At the DFT-HSE06 level, K2CdSnS4 in I-42m (at 4.5 GPa) shows a calculated lowest direct bandgap of 3.413 eV.

At the DFT (LDA) level, Y<sub>2</sub>O<sub>2</sub>Se in P-3m1 ((0001) in-plane biaxial strain of +3.6%) shows a calculated lowest direct bandgap of 2.499 eV.

At the PBEsol+U level, AuCuGa<sub>2</sub>O<sub>4</sub> in P-6m2 shows a calculated lowest direct bandgap of 1.782 eV.

According to DFT-HSE06, KLiO in P4/nmm has a calculated lowest direct bandgap of 4.923 eV.

According to ωB97X, zinc-blende ZnS in F-43m (+1% biaxial strain in the (111) plane) has a calculated lowest direct bandgap of 7.888 eV. As measured, unstrained ZnS (β, F-43m) has a band gap of 3.6 eV (0 K).

At the DFT-HSE06 level, ZnV<sub>2</sub>O<sub>6</sub> in C2 (+1.8% shear, axes [010] and [001]) shows a calculated lowest direct bandgap of 4.185 eV. Experiment gives unstrained ZnV2O6 (C2/m) a smallest direct gap of 2.6 eV (powder, diffuse reflectance).

According to DFT (LDA), HfSSe in P63mc has a calculated lowest direct bandgap of 1.361 eV.

According to DD-RSH-CAM, FrNa3I4 in Cmmm has a calculated lowest direct bandgap of 5.467 eV.

According to M08-SO, Ag<sub>3</sub>PO<sub>4</sub> in I-42m has a calculated lowest direct bandgap of 5.274 eV.

At the DFT-HSE06 level, KAg2RhF6 in R-3 (on the lattice of RbAg2RhF6) shows a calculated lowest direct bandgap of 3.950 eV.

At the HSE06+D3 level, CaAgSeCl in R-3m ((0001) in-plane biaxial strain of -1.5%) shows a calculated lowest direct bandgap of 2.613 eV, an elastic strain energy of 2.623 meV/atom and a direction-averaged in-plane stress σ<sub>ip</sub> (positive for tension) of -1.236 GPa.

At the rev-vdW-DF2 level, SrGa<sub>2</sub>Se<sub>2</sub>Te<sub>2</sub> in Cccm shows a calculated lowest direct bandgap of 1.092 eV.

At the HISS level, SnGe<sub>2</sub>SiSe<sub>8</sub> in P-4 shows a calculated lowest direct bandgap of 3.099 eV and a hole eff. mass (directional harmonic avg.) of 0.540 m_e.

According to DFT-HSE06, Ga4AlP5 in I-4 has a calculated lowest direct bandgap of 2.906 eV.

At the B3LYP level, γ-H<sub>4</sub>NBr in P4/nmm (uniaxial strain ε = +1.5% along [100]) shows a calculated lowest direct bandgap of 5.870 eV.

At the M06-SX level, InAlPAs in Pmm2 shows a calculated lowest direct bandgap of 1.729 eV.